SnGeSb2Te5 (P1), P1 order with 56% unlike pairs; DFT (r2SCAN) (remark: doubtful: it includes the strain energy of another functional's geometry); enthalpy of formation: -0.09 eV atom⁻¹
SnGeSe2 (R-3m); DFT (PBEsol) (remark: doubtful: it includes the strain energy of another functional's geometry); enthalpy of formation: -0.36 eV atom⁻¹
tetragonal Al4CuIr (P4/mmm); DFT (PBE) (remark: doubtful: it includes the strain energy of another functional's geometry); enthalpy of formation: -0.33 eV atom⁻¹
4H-ZnS (P6_3mc); MACE-MPA-0+D3(BJ) (machine-learned potential); enthalpy of formation: -0.87 eV atom⁻¹; vs expt.: ZnS (F-43m): formation enthalpy -206 kJ/mol (298 K, thermochemical tables)
cubic SnCuNi2 (F-43m); MACE-MPA-0 (machine-learned potential); enthalpy of formation: -0.05 eV atom⁻¹
tetragonal SnHfPb2O6 (P4/mmm); DFT (PBEsol); enthalpy of formation: -2.06 eV atom⁻¹
tetragonal VHf3O8 (P-4m2); DFT (PBE); enthalpy of formation: -3.03 eV atom⁻¹
TmN (Fm-3m); SevenNet-l3i5 (machine-learned potential); enthalpy of formation: -1.86 eV atom⁻¹; vs expt.: formation enthalpy -334 kJ/mol, or -1.73 eV/atom (rock salt)
tetragonal TiZrCa2O6 (I4/m); DFT (PBE); enthalpy of formation: -3.17 eV atom⁻¹
stannite-type HgCu2SiTe4; MACE-MPA-0 (machine-learned potential); enthalpy of formation: -0.14 eV atom⁻¹
hexagonal Zn2HgS3 (P6_3mc); MACE-MPA-0 (machine-learned potential); enthalpy of formation: -0.56 eV atom⁻¹
magnesite (MgCO3); DFT (PBE) (remark: doubtful: it includes the strain energy of another functional's geometry); enthalpy of formation: -2.04 eV atom⁻¹; vs expt.: formation enthalpy -1095.8 kJ/mol (298 K)
cubic BiAuCu2 (F-43m); DFT (PBE); enthalpy of formation: 0.27 eV atom⁻¹
trigonal Nb3Ta3C2S4 (P-3m1); MACE-MPA-0 (machine-learned potential); enthalpy of formation: -0.55 eV atom⁻¹
rhombohedral Ga3In4Sb7 (R3m), R3m order with 43% unlike pairs; DFT (PBEsol); enthalpy of formation: -0.07 eV atom⁻¹
rhombohedral ZrAl2BaO6 (R32); SCAN; enthalpy of formation: -3.26 eV atom⁻¹
tetragonal Mn2FeAs2O9 (I4cm); PBE+U; enthalpy of formation: -1.68 eV atom⁻¹
triclinic VK2RbO4 (P-1); PBE+U; enthalpy of formation: -2.30 eV atom⁻¹
trigonal HgCoAsBr (P3m1); DFT (PBEsol); enthalpy of formation: -0.09 eV atom⁻¹
stannite Cu2CdSiTe4 (I-42m); RPBE (remark: doubtful: it includes the strain energy of another functional's geometry); enthalpy of formation: -0.09 eV atom⁻¹
tetragonal InAg6Si (P4/mmm); DFT (LDA); enthalpy of formation: 0.03 eV atom⁻¹
monoclinic Au3Li2F6 (C2/m); SevenNet-0 (machine-learned potential); enthalpy of formation: -1.36 eV atom⁻¹
orthorhombic NbTa2PSe10 (Pmm2); SevenNet-l3i5 (machine-learned potential); enthalpy of formation: -0.28 eV atom⁻¹
monoclinic SnCO4 (P2); DFT (PBEsol); enthalpy of formation: -1.22 eV atom⁻¹
orthorhombic Zr2Pb2Se3Te3 (Amm2); r²SCAN+rVV10 (remark: doubtful: it includes the strain energy of another functional's geometry); enthalpy of formation: -0.83 eV atom⁻¹
trigonal CuGe2TiO5 (P3m1); DFT (PBE) (remark: doubtful: it includes the strain energy of another functional's geometry); enthalpy of formation: -1.38 eV atom⁻¹
hexagonal Ba3PBi (P-6m2); PET-OMat-S (machine-learned potential); enthalpy of formation: -0.77 eV atom⁻¹
rhombohedral Ti2Zr3Pb5O15 (R3m); DFT (LDA) (remark: doubtful: it includes the strain energy of another functional's geometry); enthalpy of formation: -2.69 eV atom⁻¹
LaAgSTe (P21/c); SevenNet-0+D3(BJ) (machine-learned potential); enthalpy of formation: -1.37 eV atom⁻¹
trigonal MoWS3Se (P3m1); r²SCAN+rVV10; enthalpy of formation: -0.93 eV atom⁻¹
In2ScGaO6 (P-6m2); DFT (PBEsol); enthalpy of formation: -2.17 eV atom⁻¹
tetragonal Ti2Zr3N5 (I4/mmm); DFT (PBEsol); enthalpy of formation: -1.90 eV atom⁻¹